Calculated properties

[r²SCAN] NaPb2NdTi4O12 [No. 6] (remark: 4f moments left out): magnetization M = 0.00 μB/atom
[HSE06] cristobalite-like boron phosphate: calculated energy band gap = 9.47 eV
[PBEsol] Dy2Ru2GaSi3 [No. 11]: bulk elastic modulus = 130 GPa
[r²SCAN] Ge2(CN2)N2 [No. 61]: density ρ = 3.46 g/cm3, E_hull (compound itself excluded from the hull) = 119 meV atom⁻¹, E_coh = 4.90 eV per atom
[r²SCAN] NaZrPd6 [No. 123], (310) surface plane: surface energy γ = 1.45 J/m2
[r2SCAN+rVV10] SrAl2Te4 [Fddd]: formation energy from the elements = -0.99 eV per atom
[r²SCAN] Ac5Si3 [I4/mcm]: density ρ = 7.82 g/cm3, E_coh = 4.46 eV per atom, electronic density of states at the Fermi level N(EF) = 0.993 per eV per atom
[a calculation of effective masses (r2SCAN on HSE06's structure, without spin-orbit coupling)] Cu2AlBS4 [No. 82]: vertical energy spacing from the valence band edge to the next band below = 0.18 eV
[r²SCAN] TiPd4Zn3 [No. 4], (001) surface plane, slab: large: r²SCAN adsorption energy of O = 0.03 eV, r²SCAN adsorption energy of CO = -1.08 eV, E_ads(O) − E_ads(CO) (r²SCAN) = 1.12 eV
[HSEsol] Ba12Mn23BeP24 [No. 23]: cell volume per atom = 21.1 Å³/atom
[r²SCAN] HfNiB2 [No. 63]: density ρ = 10.71 g/cm3, E_hull (compound itself excluded from the hull) = 46 meV atom⁻¹, E_coh = 6.65 eV per atom, electronic density of states at the Fermi level N(EF) = 0.25 per eV per atom
[r²SCAN] YFe3Ge2 [No. 191]: cell volume per atom = 15.4 Å³/atom
[r²SCAN] Ba3In(BO3)3 [R-3], (11-20) surface: surface energy γ = 0.82 J/m2
[r²SCAN] La3Si [No. 63], (170) surface plane: work function φ = 3.26 eV
[r²SCAN] Nb6AsSeS6 [No. 6]: G-modulus = 53 GPa, tensile modulus = 133 GPa
[r²SCAN] V5O9 [No. 2]: magnetization M = 0.00 μB/atom
[HSE06] Sr10(O2)(PO4)6 [No. 147]: calculated energy band gap = 4.63 eV
[HSE06] Cu2NiSiS4 [No. 42]: largest local moment = 1.56 μ_B, μ_0M_s = 0.00 T, E(lowest non-FM order) − E(FM) = -9 meV per magnetic atom
[HSE06] ScGa3O6 [P21/m]: cell volume per atom = 11.2 Å³/atom
[r²SCAN] Ga7Se10 [No. 155]: bulk elastic modulus = 25 GPa
[r²SCAN] WMo2GaSi5 [No. 1]: formation energy from the elements = -0.35 eV per atom
[r²SCAN] Mn2Al2Si [No. 129], (001) surface plane: work function φ = 4.61 eV
[r²SCAN] Sc10Pt9 [No. 87]: cell volume per atom = 18.4 Å³/atom
[r²SCAN] Li12Mg3Zr6N14 [No. 147]: G-modulus = 112 GPa, tensile modulus = 264 GPa
[DD-RSH-CAM with spin-orbit coupling] ordered K1.2Li0.8BaMgH6 [No. 1]: calculated minimum direct energy gap less the fundamental gap with the dielectric-dependent range-separated hybrid DD-RSH-CAM = 0.12 eV
[r²SCAN] Ti3BeGe4Sb2 [No. 129]: density ρ = 6.75 g/cm3, E_hull (compound itself excluded from the hull) = 99 meV atom⁻¹, E_coh = 4.16 eV per atom, electronic density of states at the Fermi level N(EF) = 0.34 per eV per atom
[r²SCAN] Ti5O9 [Cm] (remark: the magnetic order is undecided): E(lowest non-FM order) − E(FM) = 4 meV per magnetic atom
[a hybrid's calculation of manganese's light (HSE06 ΔSCF on r2SCAN+U's structure, scaled to measurement)] PbCdI4 [No. 14], ion: Mn2+: Mn²⁺ photoluminescence (PL) energy = 2.22 eV
[r2SCAN, at 0 K, by one route] Sr3Sc4O9 [No. 146]: Ps = 6.8 μC/cm2
[r²SCAN] BaHfSi3O9 [No. 188]: bulk elastic modulus = 112 GPa
[HSE06] Ca8Gd15AuO32 [No. 12]: calculated lowest direct bandgap = 3.79 eV
[r2SCAN, for its lowest face] Hf10Ge4Si8SbTe [No. 25]: surface energy = 0.29 J/m2, WF = 4.95 eV